crystal	space group	system	functional	remark	result	experimental value
EuZn₂P₂	P-3m1	(11-20) face, 4.0 Å film	DFT-PBEsol	-	VBM depth below vacuum 3.36 eV	-
Sc2Co2SnSi	Fmm2	-	DFT-PBE	-	average distance between Si and its 4 nearest neighbours 2.500 Å	-
AlCu	P-1	point defect Ag_Cu (site 1 of 3), 6.67% Ag	DFT-PBEsol	-	lattice parameter a 4.078 Å; cell length b 6.355 Å; length of lattice vector c 6.370 Å; average nearest-neighbor distance at the 10-coordinate dopant site 2.607 Å; ΔV/V (per-atom volumes) 1.749 %	-
anatase HfO2	I41/amd	(110) surface, 7.0 Å film	BLYP	doubtful: it includes the strain energy of another functional's geometry	specific surface energy 1.67 J/m²	-
ScInO₃	R-3	(0001) face, 9.5 Å film	DFT-HSE06	-	VBM depth below vacuum 7.40 eV	-
ordered InP₀.₄As₀.₆	R3m	-	DFT-PBEsol	-	lattice parameter a 4.245 Å; length of lattice vector c 51.99 Å; D_calc 5.286 g cm⁻³; average nearest-neighbour interatomic distance 2.581 Å; shortest interatomic distance 2.550 Å	-
Cd₃SeTe₂	P3m1	(11-20) face, 4.6 Å film	DFT-PBE	-	E_vac − E_CBM 3.62 eV	-
TaC (tantalum monocarbide)	-	(110)-oriented film, about 9 Å thick	DFT-PBEsol	-	E_vac − E_F 4.08 eV	-
galena (lead(II) sulfide)	-	(110) face, 10.4 Å film	DFT-r2SCAN	doubtful: it includes the strain energy of another functional's geometry	specific surface energy 0.55 J/m²	-
InLiO	P4/mmm	point defect Co_Li, 25% Co	DFT (LDA)	-	net spin magnetic moment per cell 1.008 μB; maximum atom-resolved spin moment 0.930 μB	-
SiO2	I-4	(110) surface, 18.8 Å film	SevenNet-l3i5 (machine-learned potential)	-	specific surface energy 1.60 J/m²	SiO2 (phase not stated): mean surface energy 0.287 J/m²
CrPb₂O₅	C2/m	neutral point defect Hᵢ, 32-atom cell, from the pure elements	DFT-PBEsol	doubtful: it relaxed to a cell whose proportions differ from the given one's by over 8%	defect formation energy 0.25 eV	-
Ga₆PAs₅	Cm	(010) face, 18.2 Å film	HSE06@PBE	-	E_vac − E_CBM 3.82 eV	-
rocksalt gallium(III) arsenide	-	-	DFT-PBE	-	V/N 19.7 Å^3/atom	GaAs (F-43m): volume 22.59 Å³/atom (diffraction)
ordered MnS₀.₅Se₀.₅	P3m1	(11-20) face, 6.0 Å film	PET-OMat-S (machine-learned potential)	not the ground state	specific surface energy 0.41 J/m²	-
In₄TeSeS₂	Cm	-	SevenNet-l3i5+D3(BJ) (machine-learned potential)	without LO-TO splitting	highest optical phonon frequency at Γ 268 cm⁻¹	-
FeS	-	sheet	DFT (LDA)	-	lattice parameter a 3.519 Å; z_max − z_min of the atomic positions 2.411 Å	-
CuFeHf₂O₆	R3	neutral point defect v_O (3-fold site), 40-atom cell, from the pure elements	DFT-PBE	-	defect formation energy 4.39 eV	-
TaTiC₂	P4/mmm	(110) face, 10.9 Å film	revPBE	doubtful: it includes the strain energy of another functional's geometry	specific surface energy 1.47 J/m²	-
ordered W₀.₄Mo₀.₆	C2/m	(100) face, 3.5 Å film	DFT-PBE	-	density of electronic states g(E) within roughly 0.2 eV on either side of the Fermi level 1.077 states/eV per atom	-
In₄B₄N₄As₃P	P3m1	-	PET-OMat-S (machine-learned potential)	-	shear modulus (VRH average) 68.03 GPa; Hill-averaged Young's modulus 169.3 GPa; elastic stiffness constant C11 211.1 GPa; elastic stiffness constant C12 62.43 GPa; elastic stiffness constant C13 39.83 GPa; elastic stiffness constant C33 292.6 GPa	-
ZnGa2S2Se2	Cmm2	-	HSE06@PBE	-	calculated widest DOS gap near the Fermi level E_F 2.393 eV; calculated HOMO-LUMO energy gap ΔE_HL 2.393 eV	-
Ga₅P₂AsSb₂	Cm	neutral point defect v_P (site 1 of 2), 30-atom cell, from the pure elements	PBE+D3	doubtful: it includes the strain energy of another functional's geometry	defect formation energy 2.69 eV	-
Au3SbS3	R3c	-	SevenNet-l3i5 (machine-learned potential)	-	shear modulus (VRH average) 10.10 GPa; Hill-averaged Young's modulus 25.97 GPa; elastic stiffness constant C11 30.26 GPa; elastic stiffness constant C12 10.93 GPa; elastic stiffness constant C13 17.30 GPa; elastic stiffness constant C33 32.28 GPa	-
HfZr₃TiN₅	R3m	-	DFT-r2SCAN	-	enthalpy of formation -1.91 eV atom⁻¹	-
TiMnSi₂	Pmn2₁	(100) face, 7.5 Å film	PET-OMat-S (machine-learned potential)	-	specific surface energy 1.69 J/m²	-
Ba2Pd7Hg3O14	C2/m	-	PW91	-	density of electronic states g(E) within roughly 0.4 eV on either side of the Fermi level 0.178 states/eV per atom	-
Ga₃AlAs₂P₂	Cm	-	r2SCAN+D3(BJ)-ATM	-	enthalpy of formation -0.53 eV atom⁻¹	-
Nb₂TiC₃	Immm	(010) face, 4.4 Å film	DFT-PBE	-	E_vac − E_F 3.50 eV	-
ordered Zr₀.₅Ti₀.₅O₂	I-4m2	(100) face, 3.9 Å film	DFT-PBE	-	VBM depth below vacuum 7.18 eV	-
cadmoselite (cadmium selenide)	-	(10-10) face, 7.6 Å film	DFT-r2SCAN	-	average nearest-neighbour interatomic distance 2.582 Å; slab thickness between the outermost nuclei 5.546 Å; shortest interatomic distance 2.540 Å	-
HfZr2S6	P-3m1	Bi substituting for Hf, 1 in 4	PET-OMat-S+D3(BJ) (machine-learned potential)	-	substitution energy 4.92 eV	-